Simulation summary

PBEsol predicts that SnGeSeTe [Amm2] (biaxially strained by -0.75% in the (001) plane) has a calculated band gap E$_{g}$ of 0.0 eV.
PET-OMAD-S (machine-learned potential) predicts that Zn5S2Te3 [R3m] (-2.25% uniaxial strain along [1-100]) has a strain energy E$_{s}$ of 2.722 meV atom⁻¹ and a uniaxial stress σ (positive in tension) of -1.596 GPa.
MS2 predicts that Ta$_{2}$MoC$_{3}$ [P$\bar{3}$m1] has an average DOS within approximately ±0.2 eV of the Fermi level of 0.406 states/eV per atom.
PBEsol predicts that Na2NiCl4 [I41/amd] (+3% biaxial strain in the (001) plane) has a cell volume per atom of 23 A^3/atom.
PBEsol predicts that InGa2As2Sb [I-4m2] (+2.4% shear strain between [110] and [001]) has a mean NN distance of 2.533 Å, a smallest first-neighbour distance of antimony of 2.613 Å and a largest Sb–ligand distance in the first coordination shell of 2.630 Å.
PBEsol gives Cu$_{4}$In$_{3}$GaO$_{8}$ [P$\bar{3}$m1] ((0001) in-plane biaxial strain of +1.5%, no out-of-plane cell relaxation) (remark: doubtful: the gap is so narrow that the bands may be inverted) a hole effective mass (harmonic mean over directions) of 2.696 m_e.
PBEsol gives Lu$_{4}$Ti$_{3}$O$_{12}$ [R$\bar{3}$] (biaxially strained by -2% in the (0001) plane) (remark: doubtful) an electron effective mass of 1.57 m_e.
PBE gives Zn$_{2}$Hg$_{2}$S$_{3}$Se [Pmm2] (+0.8% strain applied along the [100] axis) a cell parameter a of 4.109 Å, a cell parameter along the b axis of 8.106 Å, a unit-cell parameter c of 5.831 Å, a calculated density of 6.045 g/cc, a mean NN distance of 2.450 Å and a smallest first-neighbour distance of selenium of 2.481 Å.
PBEsol gives TaN [P63/mmc] a formation energy from the elements of -1.5 eV per atom. In experiments on TaN (phase not stated), the formation enthalpy is -252 kJ/mol, or -1.31 eV/atom (298 K).
r²SCAN+rVV10 predicts that orthorhombic GeS [Pnma] has a formation energy from the elements of -0.3 eV per atom. As measured, it has a formation enthalpy of -69 kJ/mol (298 K).
HSEsol predicts that Sr$_{3}$HfTi$_{2}$O$_{9}$ [P4/mmm] (P = 2.5 GPa) has a calculated minimum direct band gap of 3.581 eV.
GFN1-xTB (tight binding) predicts that WMoS$_{2}$Se$_{2}$ [P$\bar{6}$m2] (+0.5% strain applied along the [1$\bar{1}$00] axis) (remark: doubtful: it relaxed to a cell whose proportions differ from the given one's by over 8%) has a calculated minimum direct band gap of 0.501 eV. In the lab, WMoS2Se2 (alloy, P63/mmc) shows an optical gap of 1.74 eV (nanostructure, UV-Vis absorbance).
r2SCAN predicts that cubic perovskite CsPbBr$_{3}$ has a calculated band gap E$_{g}$ of 1.9 eV.
PET-MAD-S 1.6 (machine-learned potential) predicts that ThGa [Pnma] (-0.75% strain applied along the [001] axis) has a cell volume per atom of 25 A^3/atom. When unstrained ThGa (Pnma) is measured, the volume is 25.58 Å³/atom (diffraction).
HSEsol predicts that a sheet of CdSe (remark: doubtful) has a VBM depth below vacuum of 6.0 eV.
PBE+D3(BJ) gives Mo3WS8 [Imm2] (+1.5% uniaxial strain along [001]) a largest S–ligand distance in the first coordination shell of 2.419 Å and an average Poisson strain of -0.260 %.
PBEsol gives CoNiSi$_{4}$ [P4/mmm] a cell parameter a of 3.784 Å, a unit-cell parameter c of 5.333 Å, a calculated density of 5.000 g/cc and a mean NN distance of 2.307 Å.
PBEsol predicts that EuSrAsI [R3m] (sheared by +4.5% between the [1$\bar{1}$00] and [0001] axes) has a net spin moment of 1.7 Bohr magnetons per atom.
PBEsol predicts that KLaSn$_{2}$O$_{6}$ [P4/mmm] (remark: without LO-TO splitting) has a highest optical phonon frequency at Γ of 732 cm⁻¹.
r2SCAN predicts that L12-ordered Fe$_{3}$Pt ((001) in-plane biaxial strain of +2%, no out-of-plane cell relaxation) has a net spin moment of 2.4 Bohr magnetons per atom. When unstrained Fe0.75Pt0.25 (Pm-3m) is measured, the saturation moment per atom is 2.15 μB.
PET-OMat-S+D3(BJ) (machine-learned potential) predicts that 1T-HfSe$_{2}$ ((0001) in-plane biaxial strain of +1%, no out-of-plane cell relaxation) has a lowest zone-center optical phonon frequency (negative if imaginary) of 86.72 cm⁻¹.
PBE predicts that LiIrAl$_{2}$ [Fm$\bar{3}$m] (same cell size and shape as LiIrGa$_{2}$) has a mean NN distance of 2.642 Å and a mean distance d$_{avg}$ of the 8 nearest atoms from the Al site of 2.642 Å.
PBE+D3(BJ) predicts that Ti2VSnSe8 [P-3m1] has a formation energy from the elements of -0.8 eV per atom.
r2SCAN gives TiVO$_{4}$ [C2/c] (remark: doubtful: it includes the strain energy of another functional's geometry) an E − E(Pmn21 ordering) of 4.376 meV atom⁻¹.